Simulation summary

Formula	Symmetry	System	Functional	Remark	Result	observed
Na2WTiS4	P3m1	1 GPa	DFT-PBE	-	lattice constant a 3.349 Å; lattice constant c 15.50 Å; density 4.476 g/cm³; mean distance to the nearest neighbour 2.508 Å; mean distance from the Na site to its first shell of neighbours 2.695 Å	-
AlB3N4	Imm2	-	r2SCAN+D3(BJ)	-	lattice constant a 2.633 Å; lattice constant b 12.81 Å; lattice constant c 4.692 Å; density 2.423 g/cm³; mean distance to the nearest neighbour 1.496 Å; shortest distance from Al to its first shell of neighbours 1.653 Å	-
NiNa2KF5	P4/mbm	-	PBE+U	-	lattice constant a 6.633 Å; lattice constant c 5.903 Å	-
RbH8InN4	P4/n	biaxial ε_∥ = +0.75%, (001) plane	DFT-PBEsol	-	lattice constant a 7.648 Å; lattice constant c 5.391 Å; density 2.785 g/cm³; mean distance to the nearest neighbour 1.245 Å; shortest distance from H to its first shell of neighbours 1.028 Å; longest distance from H to its first shell of neighbours 1.031 Å	-
SnLi4CO6	C2	16 GPa	DFT-r2SCAN	doubtful	lattice constant a 9.136 Å; lattice constant b 5.254 Å	-
Rh2Nb	P6422	4.5 GPa	DFT-PBE	-	lattice constant a 4.829 Å; lattice constant c 6.777 Å; density 10.87 g/cm³; mean distance to the nearest neighbour 2.646 Å; mean distance from the Rh site to its 10 nearest neighbours 2.736 Å	-
HfZr2WN4	P3m1	at 4.5 GPa	DFT-PBE	-	lattice constant a 3.065 Å; lattice constant c 11.13 Å; density 11.02 g/cm³; mean distance to the nearest neighbour 2.204 Å; mean distance from the Zr site to its 6 nearest neighbours 2.283 Å	-
NiMnAsBr	P3m1	4 GPa	DFT-PBEsol	-	lattice constant a 3.492 Å; lattice constant c 6.066 Å; density 6.958 g/cm³; mean distance to the nearest neighbour 2.439 Å	-
CdZn3O4	Cm	-2% biaxial strain in the (100) plane	DFT-PBEsol	-	lattice constant a 22.66 Å; lattice constant b 3.236 Å; lattice constant c 5.681 Å; density 6.131 g/cm³; mean distance to the nearest neighbour 1.983 Å; shortest distance from Cd to its first shell of neighbours 2.145 Å	-
CrZrN2	R-3m	6 GPa	DFT-PBEsol	-	lattice constant a 3.120 Å; lattice constant c 14.00 Å; density 7.227 g/cm³; mean distance to the nearest neighbour 2.116 Å; mean distance from the Cr site to its 6 nearest neighbours 2.084 Å	-
dolomite MgCaC2O6	R-3	-	DFT-PBEsol	-	lattice constant a 4.818 Å; lattice constant c 15.85 Å; density 2.882 g/cm³; mean distance to the nearest neighbour 1.480 Å	a = 4.83, c = 16 Å (dolomite, approximate value), density = 2.87 g/cm³ (dolomite, from specific gravity)
VTi2HfO8	Cmmm	-	DFT-PBEsol	-	lattice constant a 6.537 Å; lattice constant b 6.558 Å; lattice constant c 5.973 Å; density 5.877 g/cm³; mean distance to the nearest neighbour 1.942 Å	-
ordered Sn0.2Si0.8C	Cm	+1% strain applied along the [010] axis	DFT-PBEsol	-	lattice constant a 10.52 Å; lattice constant b 3.198 Å; lattice constant c 7.774 Å; density 4.255 g/cm³; mean distance to the nearest neighbour 1.906 Å; shortest distance from C to its first shell of neighbours 1.857 Å	-
AlMg	R-3m	-	DFT-PBE	-	lattice constant a 3.050 Å; lattice constant c 14.52 Å; density 2.184 g/cm³; mean distance to the nearest neighbour 2.993 Å	-
TiZrHf2O8	Pmm2	-	DFT-PBEsol	-	lattice constant a 3.520 Å; lattice constant b 7.064 Å; lattice constant c 5.163 Å; density 8.072 g/cm³; mean distance to the nearest neighbour 1.997 Å; shortest distance from O to its first shell of neighbours 1.924 Å	-
Ti2PbSrO6	I-42m	4 GPa	DFT-PBEsol	-	lattice constant a 5.478 Å; lattice constant c 7.804 Å; density 6.900 g/cm³; mean distance to the nearest neighbour 2.081 Å; shortest distance from O to its first shell of neighbours 1.947 Å; longest distance from O to its first shell of neighbours 1.951 Å	-
TiS2	P-3m1	+1% biaxial strain in the (0001) plane	PBE+D3(BJ)	-	lattice constant a 3.391 Å; lattice constant c 5.490 Å; density 3.403 g/cm³; mean distance to the nearest neighbour 2.416 Å; shortest distance from S to its first shell of neighbours 2.416 Å; longest distance from S to its first shell of neighbours 2.416 Å	unstrained TiS2 (CdI2 type, P-3m1): a = 3.407, c = 5.695 Å (single crystal, X-ray diffraction); unstrained TiS2 (P-3m1): density = 3.22 g/cm³ (293 K)
ordered Ge0.2Si0.8	R3m	-2.25% strain applied along the [11-20] axis	DFT-PBEsol	-	lattice constant a 3.869 Å; lattice constant c 47.57 Å; density 3.033 g/cm³; mean distance to the nearest neighbour 2.351 Å; shortest distance from Si to its first shell of neighbours 2.345 Å; longest distance from Si to its first shell of neighbours 2.399 Å	-
benitoite-type TiBaSi3O9	-	-	DFT-PBE	-	lattice constant a 6.723 Å; lattice constant c 9.898 Å; density 3.544 g/cm³; mean distance to the nearest neighbour 1.740 Å	a = 6.61, c = 9.73 Å, density = 3.65 g/cm³ (benitoite, from specific gravity)
TaMo3As4	Pmm2	-	DFT-PBE	-	lattice constant a 3.365 Å; lattice constant b 6.776 Å; lattice constant c 5.852 Å; density 9.562 g/cm³; mean distance to the nearest neighbour 2.569 Å	-
RuScLa2O6	P4/mmm	3 GPa	DFT-PBEsol	-	lattice constant a 3.947 Å; lattice constant c 7.923 Å; density 6.995 g/cm³; mean distance to the nearest neighbour 2.129 Å; shortest distance from Ru to its first shell of neighbours 1.955 Å; longest distance from Ru to its first shell of neighbours 1.973 Å	-
Al5CuNi2Ru2	P2/m	-2.4% strain applied along the [001] axis	DFT-PBEsol	-	lattice constant a 6.395 Å; lattice constant b 3.051 Å; lattice constant c 6.387 Å; density 6.907 g/cm³; mean distance to the nearest neighbour 2.494 Å; shortest distance from Al to its first shell of neighbours 2.465 Å	-
ordered RuGe0.75Si0.25	R3	biaxial ε_∥ = -1%, (0001) plane	DFT-r2SCAN	-	lattice constant a 6.780 Å; lattice constant c 8.327 Å; density 9.772 g/cm³; mean distance to the nearest neighbour 2.427 Å; shortest distance from Ru to its first shell of neighbours 2.418 Å; longest distance from Ru to its first shell of neighbours 2.972 Å	-
C54 TiSi2	-	-	DFT (LDA)	-	lattice constant a 4.733 Å; lattice constant b 8.136 Å; lattice constant c 8.456 Å; density 4.244 g/cm³; mean distance to the nearest neighbour 2.511 Å; shortest distance from Ti to its first shell of neighbours 2.521 Å	a = 4.8, b = 8.268, c = 8.552 Å (diffraction, on the paper's own axes), density = 4.07 g/cm³
ZnCo6GeC2	P4/mmm	-	DFT (LDA)	-	lattice constant a 3.649 Å; lattice constant c 7.322 Å; density 8.785 g/cm³; mean distance to the nearest neighbour 1.966 Å; shortest distance from C to its first shell of neighbours 1.796 Å; longest distance from C to its first shell of neighbours 1.864 Å	-
Al2Ga2B3As7	I-4m2	-	DFT-PBEsol	-	lattice constant a 3.699 Å; lattice constant c 38.05 Å; density 4.787 g/cm³; mean distance to the nearest neighbour 2.249 Å; shortest distance from Al to its first shell of neighbours 2.396 Å; longest distance from Al to its first shell of neighbours 2.415 Å	-
InBPSb	R3m	at 1.5 GPa	DFT-PBEsol	-	lattice constant a 3.877 Å; lattice constant c 19.49 Å; density 5.466 g/cm³; mean distance to the nearest neighbour 2.178 Å; shortest distance from In to its first shell of neighbours 2.471 Å; longest distance from In to its first shell of neighbours 2.780 Å	-
Y2Co3Ni9P7	P-6	-	DFT-PBE	-	lattice constant a 9.027 Å; lattice constant c 3.645 Å	-
V2PtCu2O7	Imma	-	PBE+U	-	lattice constant a 6.436 Å; lattice constant b 14.28 Å; lattice constant c 7.830 Å	-
NiPd2PtSi4	Pm	biaxial ε_∥ = -1%, (001) plane	DFT (LDA)	-	lattice constant a 5.369 Å; lattice constant b 3.428 Å; lattice constant c 5.903 Å; density 8.850 g/cm³; mean distance to the nearest neighbour 2.352 Å; shortest distance from Pd to its first shell of neighbours 2.380 Å	-
Ga2MnS4	-	2D form	DFT-PBE	-	lattice constant a 3.732 Å; mean distance to the nearest neighbour 2.349 Å; height between the outermost atoms 9.200 Å; shortest distance from Mn to its first shell of neighbours 2.316 Å; longest distance from Mn to its first shell of neighbours 2.425 Å	-
Co4Ba7Ge9	Fmm2	-	DFT-PBE	-	lattice constant a 10.29 Å; lattice constant b 24.59 Å; lattice constant c 8.712 Å	-